PBEsol0 run on Rb4SnO4 [P-1], +3% uniaxial strain along [100], other dimensions held finished: theoretical smallest valence-to-conduction band gap at the same k-point = 4.290 eV
HSE06@PBE run on In₂GaAlS₆ [Cm] finished: theoretical smallest valence-to-conduction band gap at the same k-point = 2.284 eV
B3LYP run on Ge2Si3 [R3m], +3% biaxial strain in the (0001) plane finished: theoretical smallest valence-to-conduction band gap at the same k-point = 1.298 eV
HSE06@PBE run on Ca₂WTeO₈ [I-4] finished: theoretical smallest valence-to-conduction band gap at the same k-point = 4.835 eV
r2SCANh run on Cu₄CdZnSn₂S₈ [P-42m] finished: theoretical smallest valence-to-conduction band gap at the same k-point = 0.985 eV
HSE06@PBE run on HfZr₂SiO₈ [I-4], P = 10 GPa finished: theoretical smallest valence-to-conduction band gap at the same k-point = 6.359 eV
r2SCAN+rVV10 run on Li2S [Fm-3m], at 4 GPa finished: theoretical smallest valence-to-conduction band gap at the same k-point = 5.368 eV
GGA-PBE run on zinc-blende BeO finished: theoretical smallest valence-to-conduction band gap at the same k-point = 7.505 eV [experimental value: BeO (wurtzite, P63mc): band gap = 10.6 eV]
GGA-PBE run on tetragonal HfO₂ finished: theoretical smallest valence-to-conduction band gap at the same k-point = 4.659 eV [experimental value: HfO2 (monoclinic, P21/c): smallest direct gap = 5.61 eV (powder, 300 K, diffuse reflectance)]
r2SCAN meta-GGA run on CdZn₃Se₃Te [Cm] finished: theoretical smallest valence-to-conduction band gap at the same k-point = 0.898 eV
revPBE run on CsCdBr3 [P63/mmc], +3.6% shear strain between [11-20] and [1-100] finished: theoretical smallest valence-to-conduction band gap at the same k-point = 3.030 eV [experimental value: unstrained CsCdBr3 (P63/mmc): optical gap = 4.1 eV (experimental value quoted from earlier work)]
SCAN run on Y₃Sc₄N₇ [R-3m], R-3m ordering, 29% unlike pairs finished: theoretical smallest valence-to-conduction band gap at the same k-point = 1.092 eV